Compound & Symmetry & Case & Functional & Result & experimental value \\
\hline
IrTe2 & P-3m1 & (0001) surface & rev-vdW-DF2 & work function Φ 5.10 eV & IrTe2 (P-3m1): work function = 5.3 eV (single crystal, (001) face, 298 K, photoemission secondary-electron edge) \\
AlTa3N4 & P63/mmc & - & r2SCAN & shear modulus G 253 GPa; E 608 GPa & - \\
rhombohedral Ba$_{2}$AgP & #166 & - & a fit to the RPA's screening (on r2SCAN's bands) & screening wave vector 1.09 Å⁻¹ & - \\
monoclinic MgTa$_{10}$O$_{26}$ & #7 & - & r2SCAN & bulk modulus K 215 GPa & - \\
triclinic BaMg$_{3}$Ga$_{2}$Ge$_{2}$O$_{10}$Cl$_{2}$ & #2 & - & a search for surface states (r2SCAN) & computed energy range of the band gap covered by surface states 0.07 eV; computed in-gap extent of occupied surface states above the bulk VBM 0.07 eV; computed energy depth to which empty surface states extend into the bandgap 0.00 eV & - \\
MnGaO3 & P-1 & - & HSE06 & volume 11.0 Å^3/atom & - \\
orthorhombic lanthanum gallate & - & - & r2SCAN & computed minimum direct energy gap 4.44 eV & band gap = 4.4 eV \\
spinel cadmium orthosilicate & - & - & r2SCAN+rVV10 & mass density 6.46 g/cc; formation energy with respect to competing phases 109 meV atom⁻¹; cohesive energy E$_{c}$ 4.71 eV atom⁻¹ & - \\
orthorhombic ordered Mg$_{2.5}$Zn$_{0.5}$N$_{2}$ & #59 & - & HSE06 & volume 12.1 Å^3/atom & - \\
HgCd2BeO4 & Pmn21 & - & r2SCAN & shear modulus G 28 GPa; E 79 GPa & - \\
hexagonal Ba$_{7}$Ga$_{6}$C$_{36}$ & #189 & - & r2SCAN+rVV10 & Wulff-averaged surface energy 0.86 J m-2; proportion of the equilibrium particle surface occupied by the dominant facet type 68 %; flatness of the minimum-surface-energy crystal shape 5.03; crystal elongation from the Wulff construction 1; ECS sphericity 0.64; formation energy E$_{f}$ of 5 nm NPs -0.041 eV atom⁻¹ & - \\
tetragonal Hf$_{4}$AgHg & #123 & neutral Hg vacancy & r2SCAN+rVV10 & ΔM$_{tot}$ per vacancy 0.00 μ_B & - \\